{"formula": "InPaN2", "sg": "R-3m", "xc": "r²SCAN", "bulk modulus B [GPa]": 96}
{"formula": "TaSiAs", "sg": "P4/nmm", "xc": "r²SCAN, harmonic", "lowest Γ-point optical phonon frequency (r2SCAN, negative if imaginary) [1/cm]": 94, "r2SCAN maximum zone-center phonon frequency without the nonanalytic correction [1/cm]": 420, "DFT (r2SCAN) frequency of the lowest-lying period-doubling lattice mode (imaginary taken as negative) [1/cm]": 59, "r2SCAN imaginary soft-mode frequency (most negative value, 0 if none) [1/cm]": 0, "highest r2SCAN phonon frequency [1/cm]": 471, "mode-averaged phonon frequency ω_avg from the r2SCAN meta-GGA [1/cm]": 230, "measured": "TaSiAs (P4/nmm): highest zone-centre phonon = 420 cm⁻¹ (nanostructure, Raman)"}
{"formula": "W2N", "sg": "P63/mmc", "case": "neutral V(N) defect", "xc": "r²SCAN", "M_tot(with vacancy) − M_tot(pristine) [Bohr magnetons]": 0.00}
{"formula": "LaTiTaO6(2-1-12) surface", "sg": "P312", "xc": "r²SCAN", "surface energy σ [J m⁻²]": 1.08}
{"formula": "Mg2HfSn3I14(011) surface", "sg": "P1", "xc": "r²SCAN", "surface energy σ [J m⁻²]": 0.07}
{"formula": "Na2Se", "sg": "P63/mmc", "xc": "evGW0 from r²SCAN", "minimum direct band gap (evGW0) [eV]": 4.06}
{"formula": "MgIn3Te4", "sg": "Pm-3m", "xc": "r²SCAN", "E_form [eV atom⁻¹]": -0.52}
{"formula": "Ta2CuAl3", "sg": "P63/mmc", "xc": "r²SCAN", "root mean square Fermi velocity [10⁵ m/s]": 4.52, "ω_p (E ∥ a) [eV]": 2.02, "plasma frequency along the b axis [eV]": 2.02, "plasma frequency ω_p along c [eV]": 3.25}
{"formula": "Ce2Y2UO10", "sg": "R-3m", "xc": "r²SCAN", "mass per unit volume [g/cm³]": 7.27, "formation energy with respect to competing phases [meV atom⁻¹]": 16, "crystal binding energy relative to isolated atoms [eV atom⁻¹]": 7.05}
{"formula": "CsHf3Te3(21-30) surface", "sg": "P63/m", "xc": "r²SCAN+rVV10", "surface energy σ [J m⁻²]": 0.27}
{"formula": "Sc2O2Te", "sg": "C2/c", "xc": "r²SCAN+rVV10", "net magnetization [μ_B/atom]": 0.00}
{"formula": "Mg4InSbTe4", "sg": "Imm2", "xc": "HSE", "calculated E_gap [eV]": 2.17}
{"formula": "LaSc12Zr3N16", "sg": "I4/mmm", "xc": "r²SCAN", "bulk modulus B [GPa]": 213}
{"formula": "ScFe6In2Sn4", "sg": "P6/mmm", "xc": "r²SCAN", "mass per unit volume [g/cm³]": 8.10, "crystal binding energy relative to isolated atoms [eV atom⁻¹]": 3.91, "electronic DOS g(E_F) [per eV per atom]": 0.469}
{"formula": "Ag2CdGeS4", "sg": "Pmn21", "xc": "r²SCANh", "cell volume per atom [A^3/atom]": 23.0}
{"formula": "Ba7CuFe8As16O44", "sg": "Pm", "xc": "r²SCAN+U", "shear modulus [GPa]": 33, "Young modulus [GPa]": 84}
{"formula": "NaZr2N3", "sg": "I4/mmm", "xc": "r²SCAN", "formation energy with respect to competing phases [meV atom⁻¹]": 88}
{"formula": "LiCuO2", "sg": "P21/m", "xc": "r²SCAN+U", "shear modulus [GPa]": 47, "Young modulus [GPa]": 118}
{"formula": "Cs2TlInBr6", "sg": "P21/c", "xc": "HSE", "calculated direct band gap [eV]": 3.23, "calculated electronic band gap E_g with SOC included [eV]": 2.47}
{"formula": "NiRu7B16", "sg": "Imm2", "xc": "r²SCAN", "shear modulus [GPa]": 170, "Young modulus [GPa]": 425}
{"formula": "CsLaAu2Sb2", "sg": "P63/mmc", "xc": "r²SCAN", "E_form [eV atom⁻¹]": -0.88}
{"formula": "ZrNbS3", "sg": "P21/m", "xc": "r²SCAN", "shear modulus [GPa]": 46, "Young modulus [GPa]": 116}
{"formula": "GdAg8CuHg14Ga8S32", "sg": "P1", "xc": "r²SCAN", "E_form [eV atom⁻¹]": -0.49}
{"formula": "Tb6PtBr10", "sg": "P-1", "xc": "the study of doping limits (r²SCAN+rVV10, against HSE06's band edges)", "E_F − E_V at the p-type doping limit [eV]": -0.70}